Simulation summary

Within MACE-MPA-0+D3(BJ) (machine-learned potential), Cd2HgZn3S6 in P3m1 is found to have a bulk modulus of 64 GPa.
the yttrium telluride YTe in P-6m2 (+0.75% equibiaxial strain in (0001)) was studied in DFT (PBEsol), where its density of states within about 0.2 eV of the Fermi level equals 1.363 states/eV per atom and its mean Fermi velocity equals 2.662 10⁵ m/s.
Within PET-OMat-S (machine-learned potential), MoSiC2 in P-4m2 is found to have a lowest optical phonon at the zone centre (negative if imaginary) of 213.5 cm⁻¹.
the lithium lead germanide LiPbGe in P63/mmc was studied in r2SCAN meta-GGA, where its formation energy equals -0.02 eV/atom.
MgCdZn2O4 in P3m1 was studied in DFT (PBE), where its mean electron effective mass equals 0.17 m_e.
Experimentally, SrS (Fm-3m) has a static permittivity of 9.4. Within DFT (PBEsol), rock-salt SrS in Fm-3m is found to have a static dielectric constant of 11.4.
As measured, WMoS2Se2 (alloy, P63/mmc) has an optical gap of 1.74 eV (nanostructure, UV-Vis absorbance). Within HSE06@PBE, WMoS2Se2 in P3m1 (-2% equibiaxial strain in (0001)) is found to have a computed band gap of 0.90 eV.
Measurements on Mg (P63/mmc) find a density of 1.7 g/cm³ (hexagonal) and a = 3.21, c = 5.21 Å (hcp, 298 K). alpha-Mg was studied in DFT (PBEsol), where its density equals 1.796 g/cm³, its mean distance to the nearest neighbour equals 3.161 Å, its lattice constant a equals 3.174 Å, its lattice constant c equals 5.150 Å and its mean distance from the Mg site to its 12 nearest neighbours equals 3.167 Å.
the lead tin selenide PbSn2Se3 in P-3m1 was studied in DFT (PBE), where its volume equals 28.5 Å³/atom.
the palladium nickel zinc antimonide PdNi2ZnSb4 in P2/m was studied in DFT (PBE), where its lattice constant a equals 5.317 Å, its lattice constant b equals 4.141 Å, its lattice constant c equals 7.204 Å, its density equals 8.127 g/cm³, its mean distance to the nearest neighbour equals 2.638 Å and its β of the conventional cell equals 90.55 °.
In the lab, CaSnO3 (Pnma) shows an optical gap of 4.44 eV (at an unstated temperature). Within HSE06@PBE, cubic CaSnO3 is found to have a computed band gap of 3.58 eV.
the iridium cobalt silicide IrCo3Si4 in R3 was studied in PW91 (remark: doubtful: it includes the strain energy of another functional's geometry), where its formation energy equals -0.53 eV/atom.
K2NiO2 in I4/mmm (-3.6% biaxial strain in the (001) plane, other dimensions held) was studied in TASK, where its largest spin moment on one atom equals 1.425 μB.
the Mn-Ni compound Mn2Ni5 in Immm was studied in MACE-MPA-0 (machine-learned potential) (remark: without LO-TO splitting), where its highest zone-center phonon frequency equals 238 cm-1.
Within r2SCAN0, HfSiO4 in Cmc21 is found to have a computed smallest direct gap of 7.397 eV.
Experimentally, Cd (hcp, P63/mmc) has a density of 8.65 g/cm³ (293 K). fcc Cd was studied in DFT (PBEsol), where its density equals 8.864 g/cm³ and its lattice constant a equals 4.384 Å.
the Yb-Au-In compound YbAu2In in Fm-3m (-0.75% equibiaxial strain in (111)) was studied in CHGNet 0.3.0 (machine-learned potential), where its energy relative to the unstrained cell equals -1.609 meV/atom and its mean in-plane stress, positive in tension equals 1.341 GPa.
Within r2SCAN meta-GGA, the titanium ruthenium oxide TiRuO3 in R3c (external pressure of 7.5 GPa) is found to have a mean electron effective mass of 1.29 m_e.
the strontium magnesium phosphide SrMg2P2 in P-3m1 was studied in DFT (PBE), where its volume equals 23.4 Å³/atom.
Within PET-OMat-S (machine-learned potential), the lanthanum nickel zinc antimonide La2NiZnSb4 in P-4m2 is found to have a formation energy of -0.72 eV/atom.
Within PET-MAD-S 1.6 (machine-learned potential), InBAsSb in R3m is found to have a volume of 23.0 Å³/atom.
the tantalum chromium nitride TaCrN2 in P4/mmm (+3% equibiaxial strain in (001)) was studied in DFT (PBEsol), where its density of states within about 0.2 eV of the Fermi level equals 0.461 states/eV per atom, its mean Fermi velocity equals 6.025 10⁵ m/s, its spin polarisation near the Fermi level equals 12.34 %, its largest spin moment on one atom equals 2.465 μB, its energy relative to the unstrained cell equals 33.60 meV/atom and its mean in-plane stress, positive in tension equals 16.83 GPa.
Within HSE06@PBE, the cadmium mercury zinc telluride CdHgZn2Te4 in Cm is found to have a computed band gap of 1.05 eV.
Within r2SCAN meta-GGA, natrite (Na2CO3) (+2.4% equibiaxial strain in (100)) is found to have a computed band gap of 4.38 eV.
Measurements on Ta2O5 (Pmmm) at ambient pressure find a volume of 12.73 Å³/atom (diffraction). the tantalum oxide Ta2O5 in I4/mmm (external pressure of 4 GPa) was studied in SevenNet-l3i5 (machine-learned potential), where its volume equals 18.8 Å³/atom.
SnSi3C2Ge2 in Pmm2 was studied in GFN1-xTB (tight binding), where its bulk modulus equals 116 GPa.
MgZnSbI in P3m1 was studied in DFT (PBEsol) (remark: without LO-TO splitting), where its highest zone-center phonon frequency equals 292 cm-1.
the barium titanium tin oxide Ba3Ti2SnO9 in Cmm2 (+2.4% uniaxial deformation along [010], cell otherwise fixed) was studied in DFT (PBEsol), where its computed band gap equals 2.40 eV.
Within rev-vdW-DF2, MoSeTe in R3m is found to have a mean electron effective mass of 0.62 m_e.
Within DFT (PBE), a 2D form of gold aluminum selenide AuAlSe2 is found to have a lattice constant a of 3.918 Å, a lattice constant b of 4.507 Å, a mean distance to the nearest neighbour of 2.448 Å, a height between the outermost atoms of 3.266 Å, a shortest distance from Au to its first shell of neighbours of 2.572 Å and a longest distance from Au to its first shell of neighbours of 2.658 Å.
the lanthanum bismuth aluminum oxide LaBiAl2O6 in P42/mcm was studied in HSE06@PBE, where its computed band gap equals 4.53 eV.
In the lab, TiO2 (I41/amd) shows an electron mass of 1 m_e (anatase, smallest effective mass, slightly oxygen-deficient). anatase TiO2 in I41/amd was studied in LDA+U, where its mean electron effective mass equals 0.62 m_e.